Calculated properties

Q: What does r2SCAN+D3(BJ)-ATM give for monoclinic Rb2TlInO4 in P2/m (-2% biaxial strain in the (010) plane)?
A: The static permittivity is 11.3.

Task: estimate the TPSS result for fcc Ca in Fm-3m.
Answer: density of states within about 0.2 eV of the Fermi level 1.280 states/eV per atom and mean Fermi velocity 4.280 10⁵ m/s

Q: What does PET-OMat-S (machine-learned potential) give for orthorhombic Mg2Hg2S3Te in Cmmm?
A: The bulk modulus is 61 GPa.

Task: estimate the DFT-HSE06 result for orthorhombic SrLaSi2 in Pmc21 (remark: doubtful: the k-mesh, or the interpolation on it, may be too coarse).
Answer: density of states within about 0.2 eV of the Fermi level 0.672 states/eV per atom

Task: estimate the DFT-r2SCAN result for orthorhombic Hg7Cu in Fmmm (on the lattice of Ag7Cu).
Answer: mean distance to the nearest neighbour 2.747 Å and mean distance from the Hg site to its 12 nearest neighbours 2.872 Å

Task: estimate the DFT-r2SCAN result for trigonal BeZn2S3 in P3m1 (at 1 GPa).
Answer: static permittivity 8.1

Q: What does DFT-PBEsol give for MnV2O4 in Fd-3m (remark: not the ground state; without LO-TO splitting)?
A: The top optical phonon is 626 cm-1.

Task: estimate the DFT-PBEsol result for tetragonal Ta8NiSi3 in P422.
Answer: density of states within about 0.4 eV of the Fermi level 0.638 states/eV per atom, shear modulus (Hill average) 132.5 GPa, Young's modulus (Hill average) 333.1 GPa, elastic constant C11 381.7 GPa, elastic constant C12 162.8 GPa and elastic constant C13 143.6 GPa

Task: estimate the SCAN+rVV10 result for CaCd2ZnSe4 in R3m.
Answer: volume 28.3 Å³/atom

Task: estimate the rVV10 result for monoclinic Sn2OH2 in C2/m.
Answer: volume 17.1 Å³/atom

Q: What does DFT (LDA) give for orthorhombic Sr3PbO4 in Amm2?
A: The energy of formation is -2.87 eV/atom.

Task: estimate the DFT-PBEsol result for tetragonal CaIr2Al3 in P4/mmm (remark: without LO-TO splitting).
Answer: top optical phonon 411 cm-1

Task: estimate the LAK result for Li2MgGa in Fm-3m.
Answer: energy of formation -0.20 eV/atom

Q: What does r2SCAN+D3(BJ)+SOC give for orthorhombic Hg3STe2 in Imm2?
A: The energy of formation is -0.22 eV/atom.

Task: estimate the SevenNet-0 (machine-learned potential) result for orthorhombic Mn5Ru in Cmmm (remark: doubtful: it relaxed to a cell whose proportions differ from the given one's by over 8%).
Answer: bulk modulus 291 GPa

Task: estimate the DFT (LDA) result for hexagonal barium difluoride in P-62m.
Answer: volume 16.7 Å³/atom
When BaF2 (Fm-3m) is measured, the volume is 19.86 Å³/atom (diffraction).